| crystal | symmetry | observed | theory | remark | theoretical band gap [eV] |
|---|---|---|---|---|---|
| LuSi2Zr2 | P4/mbm | - | r2SCAN | - | 0.00 |
| ErLiO2 | I4/mcm | - | HSE06 | 4f levels left out | 2.79 |
| FGdS | P4/nmm | band gap 2.53 eV (optical absorption edge) | PBE | - | 1.29 |
| Be2CaN2 | P4/mbm | - | HSE06 | - | 1.89 |
| CaH3N | P21/c | - | GW (G0W0 from r2SCAN) | - | 6.39 |
| GdPdSn | Pnma | - | r2SCAN | - | 0.00 |
| B3FeW3 | Cmcm | - | r2SCAN | - | 0.00 |
| AgCl2 | P2/c | - | HSE06 | - | 1.28 |
| half-Heusler AsLiZn | F-43m | band gap 1.5 eV (direct) | HSEsol | - | 1.56 |
| Cs3KPb4 | P-4n2 | - | HSE06 | - | 0.83 |
| PbHfO3 | Pnma | PbHfO3 (perovskite, Pbam): band gap 3.4 eV (optical measurement) | HSE06 | - | 3.15 |
| α-BeI2 | Ibam | - | HSE06 | - | 4.78 |
| Zr3NiAl3Si2 | P-62m | - | r2SCAN | - | 0.00 |
| Ba2PdF6 | Cmce | - | HSE06 | - | 4.10 |
| ScMo2N4 | Pnnm | - | r2SCAN | - | 0.00 |
| TbAgIn | P63/mmc | - | r2SCAN | 4f levels left out | 0.00 |
| As3Ca4La | I4/mcm | - | PBE | - | 0.00 |
| LiSb3Si2 | Imm2 | - | HSEsol | - | 0.00 |
| FeLiSiV | F-43m | - | PBE | - | 0.37 |
| Fe3NdO9Sr2 | P-3c1 | - | r2SCAN+U | 4f levels left out | 0.42 |
| NaTe2Tl | I4/mcm | - | HSEsol | - | 0.21 |
| Cl6O2S2 | P-1 | - | r2SCAN+D4 | - | 3.11 |
| As2CsFe2 | I4/mmm | band gap 0 eV (122-type iron pnictide, metallic, no gap) | HSE06 | - | 0.00 |
| GaMn2NiSn | P-6m2 | - | r2SCAN | - | 0.00 |